When the (110) facet of tetragonal AlMn₂Zn [#123] (3.9 Å film) is calculated with DFT-PBE, the work function Φ is 4.3 eV.

When a neutral F vacancy (next to 4 Ba) in BaSnF4 [P4/nmm] (24-atom cell, from the pure elements) is calculated with vdW-DF-cx, the E_form is 5.7 eV.

When an atomically thin sheet of rhombohedral AsClLuTl [#160] (4 layers) is calculated with PBE+D3(BJ) (remark: doubtful), the E_vac − E_CBM is 5.0 eV.

We ran HSE06@PBE on the (112̄0) facet of rhombohedral ordered In₀.₅Ga₀.₅P₀.₅As₀.₅ [#160] (8.3 Å film) and found that its valence band maximum below the vacuum level is 5.5 eV.

We ran DFT (LDA) on an atomically thin sheet of monoclinic S₆VY [#6] (2 layers) and found that its electronic DOS in a window of about ±0.2 eV centered on the Fermi energy is 0.303 states/eV per atom.

When neutral Alᵢ in trigonal ordered Ga₀.₇₅Al₀.₂₅P₀.₅As₀.₅ [#156] (32-atom cell, from the pure elements) is calculated with SevenNet-l3i5+D3(BJ) (machine-learned potential), the E_form is 1.5 eV.

We ran LAK on the (101̄0) facet of 2H-AlP (10.0 Å film) and found that its valence band maximum below the vacuum level is 6.1 eV.

We ran DFT (LDA) on the (111) facet of cubic Ag₃Ti [#221] (7.1 Å film) and found that its work function Φ is 4.3 eV.

We ran rev-vdW-DF2 on monoclinic ordered InTe₀.₅Se₀.₅ [#12] and found that its hole conductivity effective mass (directional harmonic mean) is 0.225 m0.

When trigonal Ge₅Si₇ [#156] is calculated with MACE-MPA-0 (machine-learned potential), the G_VRH is 49.30 GPa, the polycrystalline Young's modulus (Hill) is 123.1 GPa, the elastic constant C11 is 147.8 GPa, the elastic constant C12 is 54.42 GPa, the elastic constant C13 is 36.19 GPa and the elastic constant C33 is 185.8 GPa.

When the (110) facet of GaP (3.8 Å film) is calculated with PBE+D3(BJ), the E_vac − E_CBM is 3.8 eV. Experimentally, the (110) surface of GaP (F-43m) has an electron affinity of 3.45 eV (single crystal, (110) face, cleaved surface, approximate preliminary value, photoemission).

We ran PBEsol+D3(BJ) on In_Mg (next to 3 S and 1 Se) in rhombohedral ordered MgS₀.₅Se₀.₅ [#160] (1 in 14) (remark: doubtful: it includes the strain energy of another functional's geometry) and found that its substitution energy E_sub is 2.6 eV.

We ran DFT-PBE on the (112̄0) facet of rhombohedral ordered In₀.₅Al₀.₅P [#160] (8.0 Å film) and found that its E_vac − E_CBM is 3.9 eV.

We ran DFT-PBE on the (001) facet of orthorhombic Si₆VW₂ [#69] (6.8 Å film) and found that its surface energy is 2.2 J/m2.

We ran revPBE+D3(BJ) on Ge substituting for As in Li2Mg3As2S [P4/mmm] (1 in 8) and found that its electronic DOS in a window of about ±0.4 eV centered on the Fermi energy is 0.210 states/eV per atom.

We ran DFT (r2SCAN) on Cs2HgCl4 [P21] and found that its average electron effective mass is 0.70 m0.

When hexagonal HfN₆Zr₅ [#187] is calculated with DFT (r2SCAN), the lattice parameter along the a axis is 3.177 Å and the lattice parameter c is 16.44 Å.

We ran DFT-PBE on the (100) facet of orthorhombic FeGeMn₂ [#40] (6.2 Å film) and found that its average distance from each atom to its closest neighbor is 2.496 Å, its vertical distance between the film's topmost and bottommost nuclei is 4.574 Å and its shortest nearest-neighbor distance is 2.447 Å.

We ran DFT-PBEsol on SrCaPd2In [Cc] and found that its electronic DOS in a window of about ±0.4 eV centered on the Fermi energy is 0.452 states/eV per atom and its energy relative to the composition-weighted average of Sr₂Pd₂In and Ca₂Pd₂In in their C2/c forms is 7.053 meV atom⁻¹.

When the (001) facet of rock-salt ScSe [#225] (10.8 Å film) is calculated with DFT-PBE, the work function Φ is 3.2 eV.

We ran PW91 on the (100) surface of Mg2SnSiN4 [I-4] (9.5 Å film) (remark: doubtful: it includes the strain energy of another functional's geometry) and found that its surface energy is 2.8 J/m2.

When Se_Br in orthorhombic Br₂Cl₃Cs₃IRb₃ [#35] (1 in 6) is calculated with hybrid DFT (HSE06), the calculated maximum gap around the Fermi energy is 3.080 eV, the calculated E_LUMO − E_HOMO is 1.258 eV, the net μ_spin per cell is 1 μ_B and the maximum local spin moment is 0.759 μ_B.

We ran DFT (LDA) on neutral Mg_Ge in rhombohedral GeMg₂O₆Ti [#146] (40-atom cell) and found that its net μ_spin per cell is 2 μ_B and its maximum local spin moment is 0.263 μ_B.

We ran HSE06@PBE on the (112̄0) facet of CuPt-ordered GaP₀.₅As₀.₅ (6.0 Å film) and found that its calculated electronic band gap is 1.0 eV. Experiment gives bulk GaP0.5As0.5 (alloy, F-43m) a band gap of 2.0 eV (300 K).

We ran HSE06@PBE on trigonal CaMg₂Sb₂ [#164] and found that its calculated direct band gap is 1.980 eV.

When C [Fd-3m] is calculated with hybrid DFT (HSE06), the calculated electronic band gap is 5.3 eV. When it is measured, the band gap is 5.47 eV (diamond II).

When the (100) surface of Li3AgCl3Br [I4mm] (12.9 Å film) is calculated with revPBE, the E_vac − E_CBM is 3.0 eV.

When a (001) thin film of Ge₆NbTa₂ (about 14 Å thick ({0001} on the underlying hexagonal axes), with Hf for the outermost Ta) is calculated with rev-vdW-DF2, the calculated electronic band gap is 0.0 eV.

When hexagonal CaPt₅ [#191] is calculated with DFT (r2SCAN), the formation energy per atom is -0.6 eV per atom.

When the (110) surface of TaNb3 [Fm-3m] (11.7 Å film) is calculated with DFT (r2SCAN), the work function Φ is 4.7 eV.

When the (112̄0) facet of O3-CoNaO₂ (8.7 Å film) is calculated with hybrid DFT (HSE06), the E_vac − E_CBM is 2.4 eV.

We ran MACE-MPA-0 (machine-learned potential) on gamma′-Co₃Ta and found that its atomic volume is 12 Å3/atom. Experiment gives Co3Ta (Pm-3m) a volume of 12.36 Å³/atom (diffraction).